formula & symmetry & system & functional & remark & result & lab value \\
\hline
LiLaPbP2 & Pmmm & +1.5% uniaxial strain along [100], other dimensions held & PBE & - & mean nearest-neighbor separation 2.714 Å; min. La–1NN distance 3.152 Å; longest La bond length in the first coordination shell 3.152 Å & - \\
TaWSi$_2$C$_4$ & P3m1, no. 156 & - & r²SCAN & - & DOS near E$_F$ (about ±0.2 eV) 0.354 states/eV per atom & - \\
Cd2SeTe & P-4m2 & - & PW91 & - & calculated energy band gap 0.5 eV & - \\
PtPdSi2 & P21/m & -1.2% uniaxial strain along [001] & PBEsol & - & DOS near E$_F$ (about ±0.2 eV) 0.236 states/eV per atom; strain energy E$_s$ 1.061 meV atom⁻¹; uniaxial tensile stress (negative in compression) -1.995 GPa & - \\
In2SeS & - & sheet & LDA & - & calculated energy band gap 1.9 eV & - \\
TaHfSe$_4$ & P-6m2, no. 187 & on the lattice of TaMoSe4 & PBE+D3(BJ) & - & softest optical mode frequency at q = 0 (negative if unstable) 29.20 cm^-1 & - \\
tin selenide & - & 2D sheet & HSEsol & - & ionization energy 4.7 eV & - \\
ordered Hg$_{0.5}$Cd$_{0.5}$Te & R3m, no. 160 & - & r²SCAN & - & G$_{Hill}$ 13.87 GPa; VRH Young's modulus 37.32 GPa; second-order elastic constant C$_{11}$ 63.14 GPa; second-order elastic constant C$_{12}$ 31.09 GPa; second-order elastic constant C$_{13}$ 26.71 GPa & - \\
Al$_3$P$_2$As & P3m1, no. 156 & +1% uniaxial strain along [0001] & GFN1-xTB (tight binding) & - & strain energy E$_s$ 0.825 meV atom⁻¹; uniaxial tensile stress (negative in compression) 1.221 GPa & - \\
lithium gallium selenide & Ima2, no. 46 & - & HSE06 & - & calculated energy band gap 1.3 eV & LiGaSe2 (Pna21): band gap 3.3 eV (powder, diffuse reflectance) \\
AlBN$_2$ & C2/m, no. 12 & - & HSE06 & - & calculated energy band gap 4.1 eV & - \\
trimolybdenum phosphide & I-42m, no. 121 & - & LDA & doubtful: it includes the strain energy of another functional's geometry & ΔE$_f$ -0.4 eV atom⁻¹ & - \\